r2SCAN run on Pb2ZnSe2Te (space group P-3m1, #164) finished: density = 7.780 g/cm³, mean distance to the nearest neighbour = 2.952 Å, lattice constant a = 4.223 Å, lattice constant c = 10.58 Å, mean distance from the Zn site to its 6 nearest neighbours = 2.790 Å
HSE06 run on scheelite SrWO4 finished: density = 6.260 g/cm³, mean distance to the nearest neighbour = 1.914 Å, lattice constant a = 5.447 Å, lattice constant c = 11.99 Å, mean distance from Sr to its 8 nearest neighbours = 2.614 Å [experiment: density = 6.35 g/cm³ (scheelite, calculated from X-ray cell), a = 5.4, c = 11.9 Å (tetragonal)]
r2SCAN run on CuNi2InSb (space group P3m1, #156) finished: density = 8.787 g/cm³, mean distance to the nearest neighbour = 2.529 Å, lattice constant a = 4.168 Å, lattice constant c = 5.244 Å, mean distance from the Cu site to its 11 nearest neighbours = 2.753 Å
r²SCAN+rVV10 run on GeVTe3 (space group R-3, #148) finished: density = 5.916 g/cm³, mean distance to the nearest neighbour = 2.588 Å, lattice constant a = 6.944 Å, lattice constant c = 20.42 Å, mean distance from the V site to its 6 nearest neighbours = 2.805 Å
r2SCAN run on HfTiMoAu (space group P4mm, #99) finished: density = 12.31 g/cm³, mean distance to the nearest neighbour = 2.785 Å, lattice constant a = 3.306 Å, lattice constant c = 6.407 Å, mean distance from the Au site to its 14 nearest neighbours = 3.058 Å
r2SCAN run on LiScSn2O6 (space group R3, #146) finished: density = 5.581 g/cm³, mean distance to the nearest neighbour = 2.041 Å, lattice constant a = 5.302 Å, lattice constant c = 14.13 Å, mean distance from the Sc site to its 6 nearest neighbours = 2.120 Å
r2SCAN run on AgAlS2 (space group P3m1, #156) finished: density = 4.515 g/cm³, mean distance to the nearest neighbour = 2.409 Å, lattice constant a = 3.513 Å, lattice constant c = 6.849 Å, shortest distance from Ag to another atom = 2.420 Å [experiment: a = 3.5, c = 6.84 Å (diffraction); AgAlS2 (chalcopyrite, I-42d): density = 3.94 g/cm³]
HSE06 run on ZnIn2SiP4 (space group I-42m, #121) finished: density = 4.169 g/cm³, mean distance to the nearest neighbour = 2.354 Å, lattice constant a = 5.646 Å, lattice constant c = 11.17 Å, mean distance from the In site to its 4 nearest neighbours = 2.529 Å